Calculated properties

Task: estimate the OFR2 result for SrYAl$_{4}$ [F-43m] (biaxial ε$_{∥}$ = -1%, (110) plane).
Answer: volume 20.9 Å³ per atom

Q: What does r2SCAN give for Tl2CaGeS4 [I-42m]?
A: The volume is 25.8 Å³ per atom.

Task: estimate the vdW-DF3-opt2 result for hcp Au [P63/mmc].
Answer: volume 17.5 Å³ per atom
Measurements on it find a volume of 17.77 Å³/atom (diffraction).

Q: What does r2SCAN give for SrMg$_{2}$PAs [P3m1]?
A: The volume is 24.1 Å³ per atom.

Task: estimate the r²SCAN+SOC result for Ti$_{2}$Cd [Fmmm].
Answer: volume 18.2 Å³ per atom
Experimentally, Ti2Cd (I4/mmm) has a volume of 18.36 Å³/atom (diffraction).

Task: estimate the optB88-vdW result for ZrAuZn$_{2}$ [P4/mmm].
Answer: volume 17.8 Å³ per atom

Task: estimate the LDA result for ordered Ga$_{0.25}$Al$_{0.75}$Sb [Pmm2].
Answer: volume 28.2 Å³ per atom

Q: What does N12 give for ordered WSi$_{0.5}$Ge$_{0.5}$ [P2/m]?
A: The volume is 14.9 Å³ per atom.